[SCAN0] trigonal GaAlN₂ [No. 156]: theoretical minimum direct energy gap = 4.782 eV
[GGA-PBEsol] trigonal Ag₃NiCo₂ [No. 156]: density of states N(E) averaged over approximately EF ± 0.2 eV = 1.013 states/eV per atom, spin polarization near the Fermi level = -68.77 %, maximum local spin moment = 1.775 Bohr magnetons
[HSE06 hybrid DFT] monoclinic Hg₂SnSTe₂ [No. 12] (remark: doubtful: it includes the strain energy of another functional's geometry): E_form = -0.1 eV/atom
[r2SCAN meta-GGA] Ag2HgGeSOTe2 [P1], -1% biaxial strain in the (001) plane (remark: doubtful: it relaxed to a cell whose proportions differ from the given one's by over 8%): total energy per atom referenced to zero strain = 0.725 meV atom⁻¹, half-trace of the in-plane stress tensor (compression negative) = -0.400 GPa
[PET-OMat-S (machine-learned potential)] rhombohedral Al₅In₂As₄P₃ [No. 160]: average volume per atom = 24 A^3/atom
[GGA-PBEsol] CrFe2Pd [Fm-3m] (remark: not the ground state; doubtful; without LO-TO splitting): highest phonon wavenumber at q = 0 (without LO–TO splitting) = 200 cm-1
[MACE-MPA-0 (machine-learned potential)] Fe4RhPd2Ni [P4/mmm]: average volume per atom = 13 A^3/atom
[GGA-PBEsol] tetragonal Pb₄GeSe₅ [No. 79]: theoretical minimum direct energy gap = 0.430 eV [observed: Pb4GeSe5 (alloy, Fm-3m): band gap = 0.35 eV (300 K)]
[PET-OMat-S (machine-learned potential)] cubic ReCrPb₂O₆ [No. 225]: average volume per atom = 13 A^3/atom
[HSE06 hybrid DFT] Ruddlesden-Popper barium orthostannate [No. 139]: theoretical minimum direct energy gap = 4.794 eV, 50th-percentile optical transition energy = 10.54 eV
[GGA-PBEsol] LaNbO4 [I41/amd]: bulk modulus B0 = 117 GPa [observed: LaNbO4 (C2/c): bulk modulus = 111 GPa (high-pressure study to 3.3 GPa)]
[evGW@r2SCAN] rhombohedral NbTaK₂O₆ [No. 160]: theoretical minimum direct energy gap = 4.123 eV
[GGA-PBEsol] Nb3VS10 [Pm]: E_form = -0.6 eV/atom
[HSE06 hybrid DFT] trigonal LaIn₂NaP₂ [No. 164] (remark: doubtful: it includes the strain energy of another functional's geometry): E_form = -0.3 eV/atom
[PET-OMat-S (machine-learned potential)] monoclinic Cu₉PtAg₂Ni₃ [No. 8]: Hill shear modulus = 53.12 GPa, E_VRH = 142.3 GPa, Hill-averaged Poisson ratio = 0.340, vL (polycrystal) = 4.672 km s⁻¹, transverse sound velocity vt of the polycrystalline aggregate = 2.301 km s⁻¹, elastic Debye temperature θD = 328.9 K
[PBEsol+DMFT] tetragonal Al₄Nb₂Nd [No. 139]: highest long-lived on-site d-electron moment in the paramagnetic (PM) phase = 0.107 Bohr magnetons, largest unscreened (instantaneous) d-shell local moment = 1.756 Bohr magnetons, quasi-particle mass in units of the bare band mass = 1.056
[PBEsol+DMFT] RuI3 [P63/mcm]: highest long-lived on-site d-electron moment in the paramagnetic (PM) phase = 0.366 Bohr magnetons, largest unscreened (instantaneous) d-shell local moment = 1.458 Bohr magnetons, quasi-particle mass in units of the bare band mass = 1.295
[rev-vdW-DF2] hexagonal MoHfS₂Te₂ [No. 187]: average volume per atom = 23 A^3/atom
[r2SCAN meta-GGA] monoclinic SrAuAgO₂ [No. 15]: harmonic average of the effective mass of holes over crystal directions = 0.549 m₀
[PET-OMat-S (machine-learned potential)] orthorhombic PtSc₃ [No. 63]: Hill shear modulus = 18.00 GPa, E_VRH = 49.79 GPa, Hill-averaged Poisson ratio = 0.383, vL (polycrystal) = 3.896 km s⁻¹, transverse sound velocity vt of the polycrystalline aggregate = 1.695 km s⁻¹, elastic Debye temperature θD = 203.8 K
[GGA-PBEsol] orthorhombic Cu₃AsS₃Se [No. 39]: average volume per atom = 19 A^3/atom
[r2SCAN meta-GGA] Cu3BiTe4 [P-43m]: E_form = -0.1 eV/atom
[HLE17] rhombohedral silver(I) chloride [No. 160]: harmonic average of the effective mass of holes over crystal directions = 1.205 m₀
[PET-OMat-S (machine-learned potential)] hexagonal Ni₃VSi₂ [No. 187]: average volume per atom = 12 A^3/atom